Calculations on K2BaMnV2O8 in P-3m1 (-1% biaxial strain in the (11-20) plane) with MACE-MPA-0 (machine-learned potential) yield a volume of 15.4 Å³ per atom. When unstrained K2BaMnV2O8 (P-3m1) is measured, the volume is 15.02 Å³/atom (293 K, diffraction).

With r2SCAN meta-GGA, we obtain for tetragonal MnAu4Mg3 in I4/mmm (ε_biax = +2.25% in the (001) plane) a volume of 17.3 Å³ per atom.

Calculations on hexagonal MgAu2Ga in P63/mmc with r2SCAN meta-GGA yield a volume of 18.1 Å³ per atom. In experiments on it, the volume is 17.91 Å³/atom (297 K, diffraction).

Calculations on tetragonal ordered In0.75Ga0.25Sb in I-42m (under uniaxial strain of -2% in the [110] direction) with MS1 yield a volume of 33.2 Å³ per atom.

Calculations on tetragonal WCo3Al2 in P4/mmm with DFT (PBEsol) yield a volume of 11.7 Å³ per atom.

With DFT (PBEsol), we obtain for NiCu8In5 in Amm2 a volume of 14.7 Å³ per atom.

Calculations on tetragonal LaV2Si2C in P4/mmm with vdW-DF3-opt1 yield a volume of 15.2 Å³ per atom.

Calculations on tetragonal Ti6IrCo in I4/mmm with MACE-MPA-0 (machine-learned potential) yield a volume of 15.6 Å³ per atom.